Computed values

Within r2SCAN+rVV10, half-Heusler CdLiSb is found to have a shear modulus μ of 26 GPa and a Young modulus of 65 GPa.
Within r²SCAN, the (100) surface of FeNi2 (Cmmm) is found to have a surface formation energy of 2.46 J/m^2.
LiCu3Ti2O6 (P63/mcm) was studied in r2SCAN+U, where its compression modulus equals 118 GPa.
In4AsP3 (I-42m) (temperature: 300) was studied in r2SCAN+rVV10, where its r2SCAN BTE lattice thermal conductivity along c at 300 K equals 39.28 W/m·K.
rhombohedral AgSbS2(0001) surface (R-3) was studied in r2SCAN+rVV10, where its surface formation energy equals 0.38 J/m^2.
The (112) surface of CdSbP (P41212) was studied in r²SCAN, where its surface formation energy equals 0.49 J/m^2.
monoclinic In10CdCo5(111) surface (Pm) was studied in r²SCAN, where its surface formation energy equals 0.80 J/m^2.
Within r²SCAN, Lu2IBr5 (F222) is found to have a shear modulus μ of 3 GPa and a Young modulus of 8 GPa.
Within r²SCAN, rhombohedral ScBO3 (R32) is found to have an enthalpy of formation of -3.25 eV/atom.
monoclinic Rh2Al4O9 (C2/m) was studied in r²SCAN, where its lattice thermal conductivity κ_a at 300 K from r2SCAN BTE calculations equals 28.03 W/m·K, its lattice thermal conductivity along the b axis at 300 K (BTE, r2SCAN) equals 40.63 W/m·K, its r2SCAN BTE lattice thermal conductivity along c at 300 K equals 18.98 W/m·K, its phonon mean-free-path at a normalised accumulated thermal conductivity of 0.5 at 300 K (Peierls–Boltzmann equation, r²SCAN) equals 64.6 nm, its r2SCAN-BTE orientationally averaged lattice thermal conductivity at 300 K in the isotopically pure limit equals 28.76 W/m·K and its four-phonon contribution to the total scattering rate of heat-carrying phonons at 300 K (BTE, r2SCAN) equals 2.3 %.
Within Boltzmann equation in r2SCAN+U, SrW2O6 (C2/m) is found to have a r2SCAN+U coherence fraction κ_C/(κ_P + κ_C) at 300 K of 5 % and a r2SCAN+U average phonon linewidth-to-frequency ratio at 300 K of 2.1 %.
triclinic Cd3MgSi4P8 (P1) was studied in HSEsol, where its enthalpy of formation equals -0.32 eV/atom.
When Pd3Fe (Pm-3m) is measured, the formation enthalpy is -63.99 kJ/mol, or -0.1658 eV/atom (high-temperature direct synthesis calorimetry). hexagonal Pd3Fe (P63/mmc) was studied in r²SCAN, where its enthalpy of formation equals -0.15 eV/atom.
Within r²SCAN, trigonal Rh3LiGe6 (P-3m1) is found to have an enthalpy of formation of -0.33 eV/atom.
tetragonal Be7CuB2 (P4mm) was studied in r²SCAN, where its net magnetic moment μ equals 0.00 μ_B/atom.
monoclinic As2Te2Se (P21/c) was studied in r2SCAN+rVV10, where its formation energy ΔE_cp relative to the most competing phases equals 29 meV per atom.
Within r²SCAN, tetragonal Pb3TlCa4 (P4/mmm) is found to have a calculated density of 6.88 g/cc, a formation energy ΔE_cp relative to the most competing phases of 13 meV per atom, a cohesive energy E_c of 2.97 eV/atom and an electronic density of states at the Fermi level N(E_F) of 0.44 per eV per atom.
trigonal Sc4KB4O2N (P-3m1) was studied in r²SCAN, where its net magnetic moment μ equals 0.00 μ_B/atom.
Within r²SCAN, trigonal AgCu2Si3P3S3(10-10) surface (P31m) is found to have a surface formation energy of 0.57 J/m^2.
trigonal Ti4La4SrO15 (P-3c1) was studied in r²SCAN (remark: without LO-TO splitting), where its highest optical phonon frequency at Γ equals 784 1/cm.
Within r2SCAN, intrinsic part, bands filled at 300 K, tetragonal Re4Ti4H (P4/mmm) is found to have a r²SCAN intrinsic SHC for a spin current polarized along its flow direction of 37 ħ/e S/cm and a spin Hall conductivity σ_SH from the r2SCAN meta-GGA of -232 ħ/e S/cm.
monoclinic Al2Cu2TeSe3 (C2) was studied in HSE, where its static dielectric constant κ equals 8.6.
Within Boltzmann transport with scattering in proportion to the density of states (r2SCAN's bands fitted to HSE06's, with spin-orbit coupling), monoclinic InAu3O6 (C2/m) (temperature: 900, bands: hse06, doping: 19) is found to have an n-type Seebeck coefficient S (10¹⁹ cm⁻³, 900 K, DOS-proportional scattering) of -484 μV/K and a thermoelectric power for 10¹⁹ holes/cm³ at 900 K in the DOS scattering model of 538 μV/K.
orthorhombic FeSbO4 (Cmmm) was studied in r2SCAN+U, where its largest local moment equals 4.03 Bohr magnetons, its saturation magnetisation μ_0M_s equals 0.00 T and its min(E_non-FM) − E_FM equals -30 meV per magnetic atom.
Within the Boltzmann equation for a metal (r2SCAN, scaled by Ziman's formula, with PBEsol's spin-orbit correction), WP (P63/mmc) is found to have a phonon-limited resistivity at 77 K from the Ziman formula (r2SCAN, including any spin-orbit correction) of 3.91 μΩ-cm.
orthorhombic Sn2FeSbO8(010) surface (Cmmm) was studied in r2SCAN+U, where its ionisation energy equals 7.59 eV.
Within r2SCAN+rVV10, trigonal CdBi4S7 (P-3m1) is found to have an enthalpy of formation of -0.48 eV/atom.
SrHf(BO3)2 (R-3) was studied in DD-RSH-CAM with spin-orbit coupling, where its calculated VBM–CBM gap equals 9.12 eV.
rhombohedral MoWO6 (R3) was studied in r²SCAN, where its enthalpy of formation equals -2.18 eV/atom.
orthorhombic PdKRbP2 (Cmcm) was studied in r2SCAN+rVV10, where its calculated density equals 3.55 g/cc, its formation energy ΔE_cp relative to the most competing phases equals 27 meV per atom and its cohesive energy E_c equals 3.27 eV/atom.
monoclinic Ni2Bi4O9 (P21/c) was studied in r2SCAN+U, where its largest local moment equals 1.68 Bohr magnetons, its saturation magnetisation μ_0M_s equals 0.00 T and its min(E_non-FM) − E_FM equals -40 meV per magnetic atom.
CdInTeI (R3m) was studied in HSE, where its calculated smallest direct gap equals 1.88 eV and its bandgap calculated with spin–orbit coupling (SOC) equals 1.66 eV.